Simulation summary

According to SevenNet-0 (machine-learned potential), CrB (Pnma) has a mean atomic volume of 8 Å³/atom. In experiments on CrB (Cmcm), the volume is 8.55 Å³/atom (diffraction).
At the r2SCAN+D3(BJ) level, Cs2RbKF4 (P2/m) shows a mean atomic volume of 23 Å³/atom.
According to DFT (PBEsol), ordered In0.5Al0.5Sb (P-4m2) (under 3 GPa) has a mean atomic volume of 30 Å³/atom.
According to PET-OMAD-S (machine-learned potential), TiNbNi2Zn2 (P-3m1) has a mean atomic volume of 13 Å³/atom.
At the vdW-DF3-opt2 level, YZn2Ga2 (I4/mmm) (under 3 GPa) shows a mean atomic volume of 17 Å³/atom.
At the HSE06 hybrid DFT level, Sc2NiZn (P4/mmm) shows a mean atomic volume of 17 Å³/atom.
According to PET-OMat-S (machine-learned potential), Sc2AlGaN4 (R3m) has a mean atomic volume of 10 Å³/atom.
According to r2SCAN meta-GGA, Mg3Zn2S3Se2 (R3m) (under 3 GPa) has a mean atomic volume of 22 Å³/atom.
According to PET-MAD-S 1.6 (machine-learned potential), Cs2Mg2AsSb (P4mm) has a mean atomic volume of 33 Å³/atom.
According to DFT-LDA, HfTiSi (I4/mmm) has a mean atomic volume of 16 Å³/atom.
According to DFT (PBEsol), Ga4B2As3Sb3 (P3m1) ((0001) plane strained biaxially by +1.5%) has a mean atomic volume of 23 Å³/atom.
At the HSE06 hybrid DFT level, EuZnSi (P6_3/mmc) shows a mean atomic volume of 23 Å³/atom. When EuZnSi (P63/mmc) is measured, the volume is 23.02 Å³/atom (diffraction).